DFT-r2SCAN run on CrCa₂N₂ (space group C2/m, monoclinic) (remark: without LO-TO splitting) finished: ω_max(Γ) = 757 1/cm
DFT-r2SCAN run on CaF₂ (space group Fm3̄m, cubic), +2% uniaxial strain along [110] (remark: without LO-TO splitting) finished: ω_max(Γ) = 330 1/cm [experiment: unstrained CaF2 (fluorite, Fm-3m): highest zone-centre phonon 323 cm⁻¹ (single crystal, 300 K, Raman spectroscopy)]